Calculated properties

compound; symmetry; case; measured; functional; remark; result
low-temperature orthorhombic CuLa2O4; -; +1% biaxial strain parallel to (001); "CuLa2O4 (Cmce): a = 5.352, b = 13.157, c = 5.4 Å (diffraction, on the paper's own axes); unstrained CuLa2O4 (Cmce): density 7.03 g/cm³ (single crystal, annealed in N2)"; r2SCAN meta-GGA; -; "lattice constant a 5.364 Å; lattice constant b 13.25 Å; lattice constant c 5.405 Å; density 7.006 g/cm³; mean distance to the nearest neighbour 2.155 Å; shortest distance from O to its first shell of neighbours 1.908 Å"
OF2; Pnma; -; -; r²SCAN+D3(BJ); doubtful: the pseudopotential, basis or grid may have caused an error; "lattice constant a 9.581 Å; lattice constant b 3.086 Å; lattice constant c 5.309 Å; density 2.285 g/cm³"
Ca2SOCl2; C2; -; -; HSE06+D3; -; "lattice constant a 7.093 Å; lattice constant b 4.370 Å; lattice constant c 8.930 Å; density 2.389 g/cm³; mean distance to the nearest neighbour 2.230 Å; β of the conventional cell 90.74 °"
Mo2O2ICl7; P1; -0.75% biaxial strain parallel to (100); -; r²SCAN+rVV10; -; "lattice constant a 6.298 Å; lattice constant b 6.448 Å; lattice constant c 7.876 Å; density 3.475 g/cm³; mean distance to the nearest neighbour 2.131 Å; shortest distance from O to its first shell of neighbours 1.703 Å"
BiNO2F6; Cmmm; -; -; HSE06+D3; doubtful: two programs disagree under rev-vdW-DF2; lattice constant a 7.336 Å
Co7Mo; P-6m2; -; -; DFT (PBEsol); -; "lattice constant a 4.995 Å; lattice constant c 3.979 Å; density 9.823 g/cm³; mean distance to the nearest neighbour 2.441 Å"
MoSiGe; P3_212; -1.5% biaxial strain parallel to (11-20); -; r2SCAN meta-GGA; -; "lattice constant a 4.652 Å; lattice constant c 6.579 Å; density 7.857 g/cm³; mean distance to the nearest neighbour 2.566 Å; shortest distance from Ge to its first shell of neighbours 2.561 Å; longest distance from Ge to its first shell of neighbours 2.757 Å"
AuAgBa4O6; Cmcm; -; a = 13.275, b = 5.782, c = 11.396 Å (diffraction, on the paper's own axes); r2SCAN meta-GGA; -; "lattice constant a 13.26 Å; lattice constant b 5.806 Å; lattice constant c 11.43 Å; density 7.173 g/cm³; mean distance to the nearest neighbour 2.244 Å; shortest distance from O to its first shell of neighbours 2.008 Å"